Computed values

Nd4InSbS9 (P43212) / DFT (r2SCAN) / unit-cell parameter a: 10.209 Å / lattice parameter c: 28.038 Å [lab value: a = 10.072, c = 27.829 Å (293 K, diffraction)]
ScAlO3 perovskite (Pnma) / PBEsol, at 300 K with vibrations, on the crystal relaxed again in that / mean atomic volume: 9.4 A^3/atom [lab value: volume 9.30 Å³/atom (283 K, diffraction)]
body-centered cubic Rb / revPBE / unit-cell parameter a: 5.831 Å [lab value: a = 5.703 Å (α, cI2, 298 K)]
1T-ZrSe2 (P-3m1) / HSE06+D3 / calculated electronic band gap: 0.54 eV [lab value: band gap 1.12 eV (single crystal, optical absorption)]